Calculated properties

Within HSE06+D3(BJ), monoclinic CO$_{2}$ (No. 15) (at 1.5 GPa) is found to have a calculated band gap of 8.3 eV. Within HSEsol, orthorhombic NbRh (No. 51) is found to have a calculated band gap of 0.0 eV. Experiment gives NbRh (L1_0, P4/mmm) a band gap of 0 eV (a metal, no gap). Within DD-RSH-CAM, rock-salt GaN (No. 225) is found to have a calculated band gap of 2.5 eV. Experiment gives GaN (wurtzite, P63mc) a band gap of 3.4 eV (optical). cubic ZrRuCoGa (No. 216) was studied in HISS (remark: doubtful), where its calculated band gap equals 0.6 eV. Within rev-vdW-DF2, triclinic C$_{10}$H$_{14}$O$_{4}$Pt (No. 2) (at 2 GPa) is found to have a calculated band gap of 2.2 eV. orthorhombic HfZrMoTiO$_{8}$ (No. 16) (uniaxial strain ε = -0.8% along [010]) was studied in HSE06, where its calculated band gap equals 1.9 eV. monoclinic Ba$_{2}$YInAg$_{2}$S$_{2}$Se$_{4}$ (No. 12) (uniaxial strain ε = +0.75% along [100]) was studied in HSE06, where its calculated band gap equals 1.4 eV. Within DD-PBE0, C6N4 (Pm-3m) is found to have a calculated band gap of 5.1 eV. Within HISS, triclinic ordered Zr$_{0.5}$Ti$_{0.5}$Te$_{3}$ (No. 2) is found to have a calculated band gap of 0.0 eV. orthorhombic CdGa$_{3}$ (No. 65) (uniaxial strain ε = +1% along [010]) was studied in r2SCAN, where its calculated band gap equals 0.0 eV. Within LDA, trigonal ZrMo$_{2}$O$_{8}$ (No. 164) (uniaxial strain ε = +2% along [11-20]) (remark: doubtful: the cells may differ in a second way, such as a distortion that only some of them made, so their differences needn't come from the stated change) is found to have a calculated band gap of 2.8 eV. O3-NaScO2 (R-3m) (+6.75% shear strain between [0001] and [1-100]) was studied in DD-RSH-CAM, where its calculated band gap equals 7.6 eV. Within HSEsol, Ti3S3Se2Te (P3m1) (on the lattice of Mo3S3Se2Te) is found to have a calculated band gap of 0.0 eV. Within SCAN, orthorhombic TaMnNi$_{5}$Rh (No. 47) is found to have a calculated band gap of 0.0 eV. Within r2SCAN+SOC, V5Ru3 (P4/mmm) (+2.25% biaxial strain in the (001) plane) is found to have a calculated band gap of 0.0 eV. Within r2SCAN+SOC, tetragonal Lu$_{8}$AsP$_{3}$Sb$_{4}$ (No. 139) (using the Sc$_{8}$AsP$_{3}$Sb$_{4}$ cell parameters) is found to have a calculated band gap of 0.0 eV. Within PBEsol+DMFT, cubic Ti$_{6}$Ga$_{2}$O (No. 225) is found to have a calculated band gap of 0.0 eV. monoclinic CmS$_{2}$ (No. 11) (uniaxial strain ε = -1.6% along [001]) was studied in HSE06, where its calculated band gap equals 0.0 eV. tetragonal ordered RuIn$_{0.2}$Al$_{0.8}$ (No. 123) (using the Fe$_{5}$InAl$_{4}$ cell parameters) was studied in r2SCAN, where its calculated band gap equals 0.0 eV. wolframite-type NiMoO$_{4}$ ((001) plane strained biaxially by -3%) was studied in GW (G0W0@r2SCAN), where its calculated band gap equals 2.3 eV. Measurements on unstrained NiMoO4 (P2/c) find a band gap of 1.7 eV (polycrystal, 295 K, optical reflectance edge). Within PBEsol, rhombohedral Ag$_{4}$Sn$_{3}$Se$_{8}$ (No. 166) ((11-20) plane strained biaxially by -0.8%) is found to have a calculated band gap of 0.0 eV. orthorhombic CaMgTi$_{4}$O$_{10}$ (No. 38) was studied in HSE06, where its calculated band gap equals 4.7 eV. Within LDA, 1T-HfS$_{2}$ (No. 164) (uniaxial strain ε = +1% along [0001]) is found to have a calculated band gap of 1.0 eV. Experiment gives unstrained HfS2 (P-3m1) a band gap of 2.0 eV (indirect). Within r2SCAN, rhombohedral ordered Ga$_{0.625}$Al$_{0.375}$As (No. 160) (R3m atomic arrangement with 12% mixed pairs) is found to have a calculated band gap of 1.3 eV.